Formula	Symmetry	Case	Functional	Theoretical energy gap [eV]	measured
InB3N4	Imm2	at 3 GPa	DFT-LDA	0.00	-
SnPbSi2Ge4	I-4, No. 82	+2% biaxial strain in the (001) plane	DFT (PBEsol)	0.00	-
CsCl-type IrAl	-	at 5 GPa	DFT (PBE)	0.00	-
cobalt nickel germanide (Co3NiGe4)	R3, No. 146	+0.8% biaxial strain in the (0001) plane	DFT (PBEsol)	0.00	-
yttrium gallium aluminum nitride (YGaAl2N4)	P3m1, No. 156	-	B3LYP	3.45	-
Ni2MnGa intermetallic	I4/mmm, No. 139	+1.5% uniaxial strain along [100]	DFT (PBEsol)	0.00	unstrained Ni2MnGa (phase not stated): band gap 0 eV (metallic, no gap)
magnesium cadmium sulfide (MgCdS2)	R-3m, No. 166	at 8 GPa	HSE06@PBE	2.48	-
MgGeN2	P3m1	-	LAK	0.76	MgGeN2 (Pna21): band gap 4.28 eV (film, optical transmittance)
δ3-MoN	-	-2% uniaxial strain along [1-100]	DFT (PBEsol)	0.00	unstrained MoN (hexagonal, ordered, P63mc): band gap 0 eV (a metal, no gap)
quartz-type GeO2	-	-	HSE06@PBE	5.05	band gap 6.6 eV (hexagonal, quartz type)
Hf2ZrTiO8	P-4m2	-	DFT (PBEsol)	2.31	-
AlB7As8	Imm2, No. 44	-	PBE+D3(BJ)	0.25	-
TiTaC2	P4/mmm	-1% uniaxial strain along [100]	WC	0.00	-
marcasite-type RuAs2	Pnnm	+0.75% uniaxial strain along [010]	GW (G0W0 from PBE)	0.79	unstrained RuAs2 (Pnnm): band gap 0.8 eV
scandium aluminum nitride (ScAlN2)	P4/mmm, No. 123	+2.4% biaxial strain in the (100) plane	HSE06 hybrid DFT	1.75	-
Fe4Co3Ni intermetallic	P4/mmm, No. 123	+1.12% shear strain between [100] and [001]	DFT (PBEsol)	0.00	-
Cu2SnGeO4	Cm, No. 8	-	r2SCAN+rVV10	0.00	-
gallium bismuth oxide (GaBiO4)	P3121, No. 152	-	r2SCAN+rVV10	1.11	-
GeSiO4	P21/c	+1.5% uniaxial strain along [001]	HSE06@PBE	4.89	-
rubidium lead cadmium chloride (Rb2PbCdCl6)	P4/mmm, No. 123	at 1.5 GPa	DFT (PBEsol)	0.77	-
Al3PAsSb	P3m1, No. 156	at 6 GPa	HSE06@PBE	0.87	-
GaIn4N5	R3m	-	mBJ	0.73	Ga0.2In0.8N (alloy, P63mc): band gap 0.98 eV (film, 10 K, photoluminescence)
Pb2SnSeTe2	Imm2, No. 44	-1.6% biaxial strain in the (010) plane	mBJ	0.49	-
indium aluminum oxide (InAlO3)	R32, No. 155	-	SCAN	3.13	-